First-principles data

iridium germanide (IrGe<sub>2</sub>) (Fm-3m)
functional: MACE-MPA-0 (machine-learned potential)
remark: without LO-TO splitting
highest-frequency Γ mode without LO–TO splitting: 178 cm^-1

barium gold silicide (BaAu<sub>2</sub>Si<sub>2</sub>) (I4/mmm)
functional: DFT (r2SCAN)
remark: without LO-TO splitting
highest-frequency Γ mode without LO–TO splitting: 297 cm^-1

niobium vanadium nitride (NbVN<sub>2</sub>) (Imm2)
functional: SevenNet-l3i5 (machine-learned potential)
remark: without LO-TO splitting
highest-frequency Γ mode without LO–TO splitting: 531 cm^-1

Ga<sub>4</sub>S<sub>4</sub>TeSe (Imm2)
functional: DFT-PBEsol
remark: without LO-TO splitting
highest-frequency Γ mode without LO–TO splitting: 380 cm^-1

GaAl<sub>2</sub>BN<sub>4</sub> (I-4), pressurized to 2 GPa
functional: DFT-PBEsol
remark: without LO-TO splitting
highest-frequency Γ mode without LO–TO splitting: 795 cm^-1

Sc3In2AlN6 (P2/m)
functional: PET-OMAD-S (machine-learned potential)
remark: without LO-TO splitting
highest-frequency Γ mode without LO–TO splitting: 629 cm^-1

NaBa<sub>4</sub>AgC<sub>2</sub>O<sub>10</sub> (I-42m), pressurized to 12 GPa
functional: DFT-PBEsol
remark: without LO-TO splitting
highest-frequency Γ mode without LO–TO splitting: 1497 cm^-1

Ag2PbBr4 (C2/m), +0.75% biaxial strain in the (010) plane
functional: hybrid DFT (HSE06)
remark: without LO-TO splitting
highest-frequency Γ mode without LO–TO splitting: 151 cm^-1

strontium bismuth oxide (Sr<sub>3</sub>BiO) (Pm-3m)
functional: DFT (r2SCAN)
remark: without LO-TO splitting
highest-frequency Γ mode without LO–TO splitting: 250 cm^-1

NbAu<sub>4</sub> intermetallic (I4/m), -2.4% strain applied along the [001] axis
functional: PET-OMat-S (machine-learned potential)
remark: without LO-TO splitting
highest-frequency Γ mode without LO–TO splitting: 154 cm^-1

Hg<sub>4</sub>S<sub>3</sub>Te (Amm2)
functional: DFT-PBEsol
remark: without LO-TO splitting
highest-frequency Γ mode without LO–TO splitting: 263 cm^-1

Cu3Au-type Pt<sub>3</sub>In
functional: vdW-DF
remark: without LO-TO splitting
highest-frequency Γ mode without LO–TO splitting: 161 cm^-1

Li<sub>2</sub>SiSe<sub>3</sub> (Cc), using the Li<sub>2</sub>SiS<sub>3</sub> cell parameters
functional: DFT-PBEsol
remark: without LO-TO splitting
highest-frequency Γ mode without LO–TO splitting: 501 cm^-1

beryllium zinc telluride (BeZnTe<sub>2</sub>) (P3m1)
functional: DFT-PBEsol
remark: without LO-TO splitting
highest-frequency Γ mode without LO–TO splitting: 463 cm^-1

3R-TaS<sub>2</sub>
functional: HSE06+D3(BJ)
remark: without LO-TO splitting
highest-frequency Γ mode without LO–TO splitting: 423 cm^-1
observed: TaS2 (2H, P63/mmc): highest zone-centre phonon = 404 cm⁻¹ (single crystal, 300 K, Raman spectroscopy)

MoSi2-type Ti<sub>2</sub>Pd (I4/mmm), -4.5% biaxial strain in (100), no Poisson relaxation
functional: hybrid DFT (HSE06)
remark: without LO-TO splitting
highest-frequency Γ mode without LO–TO splitting: 373 cm^-1

Sr<sub>3</sub>Ca<sub>3</sub>Pt<sub>3</sub>Ag<sub>2</sub>Au (C2), (100) plane strained biaxially by -1.2%
functional: DFT-PBEsol
remark: without LO-TO splitting
highest-frequency Γ mode without LO–TO splitting: 191 cm^-1

Pb<sub>2</sub>Sb<sub>2</sub>O<sub>7</sub> (C2/m), using the Ca<sub>2</sub>Sb<sub>2</sub>O<sub>7</sub> cell parameters
functional: Hartree-Fock
remark: without LO-TO splitting
highest-frequency Γ mode without LO–TO splitting: 1017 cm^-1

NiAs-type ScTe (P6<sub>3</sub>/mmc)
functional: DFT (LDA)
remark: without LO-TO splitting
highest-frequency Γ mode without LO–TO splitting: 239 cm^-1

Ca<sub>2</sub>Pd<sub>3</sub>Au intermetallic (R-3m)
functional: hybrid DFT (HSE06)
remark: without LO-TO splitting
highest-frequency Γ mode without LO–TO splitting: 228 cm^-1

P<sub>4</sub>O<sub>2</sub>S<sub>2</sub>TeSe (Cm)
functional: r²SCAN+D3(BJ)
remark: without LO-TO splitting
highest-frequency Γ mode without LO–TO splitting: 786 cm^-1

HfNbFe (Imma)
functional: SG4
remark: without LO-TO splitting
highest-frequency Γ mode without LO–TO splitting: 322 cm^-1

delafossite CuInO<sub>2</sub> (R-3m), +0.75% strain applied along the [11-20] axis
functional: MACE-MPA-0 (machine-learned potential)
remark: without LO-TO splitting
highest-frequency Γ mode without LO–TO splitting: 580 cm^-1
observed: unstrained CuInO2 (3-layer polytype, R-3m): highest zone-centre phonon = 678 cm⁻¹ (powder, Raman)

SrPbTi2O6 (Pmm2)
functional: DFT (r2SCAN)
remark: without LO-TO splitting
highest-frequency Γ mode without LO–TO splitting: 723 cm^-1

Mg<sub>2</sub>BiSbO<sub>6</sub> (R-3)
functional: DFT (r2SCAN)
remark: without LO-TO splitting
highest-frequency Γ mode without LO–TO splitting: 664 cm^-1

ThSiSe (I4/mmm), +1.5% [110]/[001] shear strain
functional: PET-MAD-S 1.6 (machine-learned potential)
remark: without LO-TO splitting
highest-frequency Γ mode without LO–TO splitting: 286 cm^-1

In<sub>2</sub>GaP<sub>2</sub>As (Cm)
functional: PET-OMat-S (machine-learned potential)
remark: without LO-TO splitting
highest-frequency Γ mode without LO–TO splitting: 334 cm^-1

alpha-HgS, +1.5% [0001]/[1-100] shear strain
functional: r²SCAN+D3(BJ)
remark: without LO-TO splitting
highest-frequency Γ mode without LO–TO splitting: 344 cm^-1
observed: unstrained HgS (P3121): highest zone-centre phonon = 342 cm⁻¹ (Raman and infrared spectroscopy)

rutile VO<sub>2</sub> (P4<sub>2</sub>/mnm), pressurized to 2.5 GPa
functional: SevenNet-l3i5 (machine-learned potential)
remark: without LO-TO splitting
highest-frequency Γ mode without LO–TO splitting: 721 cm^-1
observed: VO2 (low-temperature phase, P21/c) at ambient pressure: highest zone-centre phonon = 710 cm⁻¹ (infrared-active, E perpendicular to a_m, infrared spectroscopy)

InAl<sub>2</sub>BN<sub>4</sub> (P-42m), pressurized to 10 GPa
functional: DFT-PBEsol
remark: without LO-TO splitting
highest-frequency Γ mode without LO–TO splitting: 767 cm^-1

Heusler MnPd<sub>2</sub>Ge
functional: DFT (r2SCAN)
remark: without LO-TO splitting
highest-frequency Γ mode without LO–TO splitting: 202 cm^-1

Nb2Pd3 (Immm), +3% uniaxial strain along [010], other dimensions held
functional: DFT-PBEsol
remark: without LO-TO splitting
highest-frequency Γ mode without LO–TO splitting: 195 cm^-1